orthorhombic Zn₂CuLaSi in Imm2 was studied in PET-OMAD-S (machine-learned potential), where its B0 equals 88 GPa. rhombohedral CuAg in R3̄m (under uniaxial strain of +0.75% in the [0001] direction) was studied in r2SCAN+rVV10, where its density of states within about 0.2 eV of the Fermi energy equals 0.273 states/eV per atom and its avg. Fermi velocity vF equals 12.82 10⁵ m/s. kotulskite (PdTe) in P6₃/mmc was studied in HSE03, where its calculated electronic band gap equals 0.0 eV. As measured, PdTe (P63/mmc) has a band gap of 0 eV (NiAs type, a metal, no gap). PtCuF4 in Immm (-1.5% uniaxial strain along [100]) was studied in GGA-PBEsol, where its volume per atom equals 13 Å³ per atom. rhombohedral Al₄PtCoRh₂ in R3̄m (+1% biaxial strain parallel to (0001)) was studied in PBEsol+DMFT, where its calculated electronic band gap equals 0.0 eV. Within DFT-LDA, rhombohedral VTiO₃ in R3c (remark: not the ground state) is found to have a magnetic moment per atom of 0.4 μB/atom. Pd2Cu13 in P-1 (+1.5% biaxial strain in the (001) plane) was studied in PET-OMat-S (machine-learned potential), where its volume per atom equals 12 Å³ per atom. Within r2SCAN meta-GGA, orthorhombic Ga₂NP in Pmn2₁ is found to have a formation enthalpy of -0.4 eV/atom. Within MACE-MPA-0 (machine-learned potential), hexagonal Co₅Zr in P6/mmm is found to have a volume per atom of 13 Å³ per atom. rhombohedral ZnPd₂RuSc₄ in R3̄m was studied in HSE06 hybrid DFT (remark: without LO-TO splitting), where its maximum zone-center phonon frequency (no LO-TO splitting) equals 258 cm-1. hexagonal CuZnTi in P6/mmm was studied in r2SCAN meta-GGA, where its volume per atom equals 14 Å³ per atom. rhombohedral Co₃Ta in R3̄m was studied in r2SCAN meta-GGA, where its density of states within about 0.4 eV of the Fermi energy equals 0.889 states/eV per atom. Within HSE06 hybrid DFT, cubic AlHf₃ in Pm3̄n is found to have a polycrystalline longitudinal sound velocity of 4.070 km/s, a transverse wave speed cT in a polycrystalline solid of 2.297 km/s and a θD from the mean sound velocity of 276.4 K. Within WC, BaTiO3 in Amm2 (+5.4% shear strain between [001] and [010]) is found to have a calculated Eg (direct) of 2.535 eV. Measurements on unstrained BaTiO3 (tetragonal, P4mm) find a smallest direct gap of 3.13 eV (single crystal, 298 K, from k^2 extrapolation, optical absorption edge). LiHf2Cl6 in P-31m was studied in GGA-PBEsol, where its density of states within about 0.2 eV of the Fermi energy equals 0.762 states/eV per atom. Y6ScInN8 in P2/m (+1.6% uniaxial strain along [100]) was studied in evGW0@r2SCAN, where its calculated Eg (direct) equals 1.083 eV. Within vdW-DF-C09, hexagonal ordered Ta₀.₅Nb₀.₅Ir₃ in P6̄m2 (+3% biaxial strain parallel to (0001)) is found to have a density of states within about 0.2 eV of the Fermi energy of 0.420 states/eV per atom. cubic Os₃Nb in Pm3̄m was studied in PBEsol+D3(BJ), where its volume per atom equals 14 Å³ per atom. Within PET-OMAD-S (machine-learned potential), hexagonal AlTi₄C₂S in P6̄m2 is found to have an elastic stiffness constant C44 of 122.7 GPa, a Poisson's ratio (Voigt–Reuss–Hill average) of 0.200, a polycrystalline longitudinal sound velocity of 8.182 km/s, a transverse wave speed cT in a polycrystalline solid of 5.008 km/s and a θD from the mean sound velocity of 702.5 K. Within HSEsol, tetragonal HgCdMg₂Se₄ in I4̄2m is found to have a calculated Eg (direct) of 1.913 eV. monoclinic Ru₂CaSrO₆ in C2/m was studied in r2SCAN meta-GGA, where its B0 equals 176 GPa. Within PBEsol+DMFT, FeWSe4 in P2/c is found to have a largest long-lived d-shell local moment in the paramagnetic state of 0.363 μ_B, a max. d-shell μ_inst of 1.679 μ_B and a ratio of the quasiparticle effective mass to the band mass of 1.258. monoclinic MnMoBr₅ in C2/c was studied in HSE06 hybrid DFT, where its magnetic moment per atom equals 0.3 μB/atom. Within HSE06+D3(BJ), C3H7NO2S in P212121 (remark: doubtful: it includes the strain energy of another functional's geometry) is found to have a formation enthalpy of -0.5 eV/atom. As measured, C3H7NO2S (P212121) has a formation enthalpy of -0.3954 eV/atom (quoted from NIST WebBook). Within r2SCAN meta-GGA, trigonal Pb₃H₄Br₂ in P3̄m1 is found to have a calculated Eg (direct) of 2.544 eV. Within r2SCAN meta-GGA, monoclinic CdZnGe₂P₂As₂ in C2 is found to have a calculated electronic band gap of 0.9 eV. brownmillerite-type In₂Sr₂O₅ (under uniaxial strain of -1.5% in the [010] direction, other dimensions fixed) was studied in r2SCAN meta-GGA, where its electron band mass equals 0.33 m_e. Within LMBJ, orthorhombic FeMgLiO₃ in Imm2 (under uniaxial strain of -0.75% in the [001] direction) is found to have a largest on-site spin moment of 4.089 μ_B. Within rev-vdW-DF2, triclinic ScICl in P1 (Cm configuration) is found to have a volume per atom of 28 Å³ per atom. Within MACE-MPA-0 (machine-learned potential), hexagonal Ga₂CuZr₆ in P6̄2m is found to have a Voigt–Reuss–Hill shear modulus of 39.95 GPa, a Hill Young's modulus EH of 106.5 GPa, an elastic stiffness constant C11 of 164.5 GPa, an elastic stiffness constant C12 of 74.46 GPa, an elastic stiffness constant C13 of 90.17 GPa and an elastic stiffness constant C33 of 122.3 GPa. Within AM05, tetragonal ZnPb₂Se₂Te in I4̄m2 (remark: doubtful: the gap is so narrow that the bands may be inverted) is found to have an orientationally averaged effective hole mass (harmonic average) of 0.423 m_e. Within r2SCAN meta-GGA, triclinic Ga₃In₃NP₄As in P1 ((010) plane strained biaxially by +1.5%, remaining dimensions unchanged) is found to have a strain energy of 5.743 meV atom⁻¹ and a mean in-plane stress σ∥ (positive = tensile) of 2.774 GPa.